DFT-r2SCAN gives CaPd3V4O12 [Im-3] a calculated band gap of 0.00 eV.

the study of adsorption in BEEF-vdW (on RPBE's structures) predicts that the (111) face of GaMnGe [P4/nmm] has a BEEF-vdW ensemble uncertainty in the O adsorption energy of 0.22 eV, a BEEF-vdW ensemble uncertainty in the N adsorption energy of 0.22 eV and a BEEF-vdW ensemble uncertainty in the adsorption energy difference between N and O of 0.20 eV.

DFT-r2SCAN predicts that the (201) surface of Bi5O2S5 [C2/m] (remark: perhaps lowered by a distortion) has a specific surface energy of 0.20 J/m2.

DFT-r2SCAN predicts that LTO NiLa$_{2}$O$_{4}$ has an elongation of the Wulff shape of 1.09, a flatness of the equilibrium crystal habit of 1.011, a surface area fraction of the dominant form on the equilibrium crystal shape of 29 %, a Wulff-averaged surface energy of 1.09 J/m2, an energy of formation for a particle 5 nanometres in size of -2.853 eV/atom and a sphericity (Wulff construction) of 0.95.

r²SCAN+rVV10 predicts that Ba3Ta2O7 [I4/mmm] has a total magnetic moment per atom of 0.00 μB/atom.

r²SCAN+U+rVV10 gives β-BFO a total magnetic moment per atom of 0.00 μB/atom. When BiFeO3 (perovskite) is measured, the saturation moment per atom is 0.01 μB (in a saturating field, 5 K, weak ferromagnetism of canted antiferromagnet, epitaxial film, SQUID magnetometry).

DFT-r2SCAN gives the (114) face of D8m pentatungsten trisilicide a specific surface energy of 2.16 J/m2.

DFT-r2SCAN gives the (210) face of Cu$_{2}$BaTe$_{2}$ [Pnma] a specific surface energy of 0.41 J/m2.

r²SCAN+rVV10 gives double perovskite MoErSr$_{2}$O$_{6}$ (remark: 4f moments left out; the magnetic order is undecided) a total magnetic moment per atom of 0.10 μB/atom.

r²SCAN+rVV10 predicts that Cd$_{4}$ZrMg$_{3}$ [P4/mmm] has a volume of 20.6 Å3/atom.

r²SCAN+U predicts that Cu2HgO4 [I41/a] has an elongation of the Wulff shape of 1.23, a flatness of the equilibrium crystal habit of 1, a Wulff-averaged surface energy of 1.11 J/m2, an energy of formation for a particle 5 nanometres in size of -0.438 eV/atom and an area fraction of {001} facets in the Wulff shape of 0.9 %.

DFT-HSE06 predicts that InScS$_{2}$ [R-3m] has a volume of 22.8 Å3/atom.

r²SCAN+rVV10 gives the (111) surface of PbTb2Te4 [P2/m] a specific surface energy of 0.42 J/m2.

r²SCAN+rVV10 gives an interstitial H atom (H$_\text{i}$) in Y$_{3}$As$_{2}$Te [P-3m1] a binding energy for single-H insertion of -0.46 eV, a ΔV on adding one H atom of 4.1 Å^3 and a H-induced change in net cell magnetic moment (one atom added) of 0.00 μB.

band alignment (HSE06, as a correction to r²SCAN+rVV10) gives the (10-14) face of O3-sodium cobalt oxide a HSE06 min(CBO, VBO) vs. InP of -0.15 eV, a HSE06 hole injection barrier from InP at the lowest-energy surface of -0.15 eV and an E$_{CBM}$ − E$_{CBM}$(InP) for the most stable facet in HSE06 of 2.84 eV.

r²SCAN+U predicts that V$_{7}$RuSr$_{16}$O$_{32}$ [P4/mmm] has a formation energy from the elements of -2.94 eV/atom.

DFT-HSE06 predicts that AlSiCN [P3m1] has a calculated smallest direct gap of 5.41 eV, a volumetric mass density of 3.25 g/cm³ and an energy above the lowest-energy combination of other phases of 35 meV per atom.

DFT-HSE06 predicts that fluorite calcium difluoride has a calculated band gap of 9.54 eV. When CaF2 (Fm-3m) is measured, the band gap is 12.6 eV.

DFT-HSE06 gives AlGaN$_{2}$ [P3m1] an electron Fermi-surface complexity factor calculated with the HSE06 hybrid functional of 1, a HSE06 conduction-band effective mass in the light-mass direction of 0.26 mₑ, a maximum eigenvalue of the electron effective mass tensor at the HSE06 level of 0.26 mₑ, a minimum same-k energy spacing from the lowest conduction band to the next near the conduction band minimum in HSE06 of 2.68 eV, an assured electron complexity factor (HSE06) of 1 and an assured electron density-of-states effective mass (HSE06) of 0.26 mₑ.

r²SCAN+rVV10 gives BaTbAgS3 [C2/m] a formation energy from the elements of -1.91 eV/atom.

DFT-r2SCAN predicts that the (001) face of TaScC [Pmmn] has a specific surface energy of 1.26 J/m2.

SCAN gives MnBa$_{2}$Te$_{3}$ [Pnma] a calculated band gap of 1.56 eV.

DFT-r2SCAN gives the (103) surface of TaIr3Al2 [P4/mmm] a work function of 5.06 eV.

DFT-r2SCAN gives HfSc$_{2}$S$_{4}$ [Cmmm] an elongation of the Wulff shape of 1, a flatness of the equilibrium crystal habit of 1, a surface area fraction of the dominant form on the equilibrium crystal shape of 64 %, a Wulff-averaged surface energy of 0.582 J/m2, an energy of formation for a particle 5 nanometres in size of -1.947 eV/atom and a sphericity (Wulff construction) of 0.82.

r²SCAN+U gives the (10-11) face of Mn$_{2}$SrF$_{6}$ [P-31m] an ionization energy of 5.71 eV.

r²SCAN+rVV10 predicts that CdGeI$_{4}$ [C2/m] has a rigidity modulus of 9 GPa and an elastic modulus of 24 GPa.

DFT-HSE06 predicts that Zn2Zr3O8 [P4332] has a total magnetic moment per atom of 0.00 μB/atom.

DFT-r2SCAN gives PtBa$_{2}$O$_{3}$ [Imm2] (gap: HSE06, wavelength: 589, thickness: 500) a calculated Kane energy parameter of the lowest vertical band-to-band transition of 0.07 eV.

DFT-r2SCAN gives TiCa$_{4}$N$_{4}$ [P-1] a volume of 15.7 Å3/atom. As measured, TiCa4N4 (P-1) has a volume of 15.77 Å³/atom (diffraction).

a hybrid's calculation of manganese's light (HSE06 ΔSCF on r²SCAN+U's structure, scaled to measurement) predicts that Mg6Se5S [C2/m] has a photon energy of Mn(II) emission of 1.9 eV.

DFT-HSE06 predicts that GaZn$_{2}$CuSe$_{4}$ [I-4] has a calculated band gap of 1.64 eV.

r²SCAN+rVV10 gives Bi$_{3}$O$_{2}$S$_{3}$ [I4/mmm] a formation energy from the elements of -0.84 eV/atom.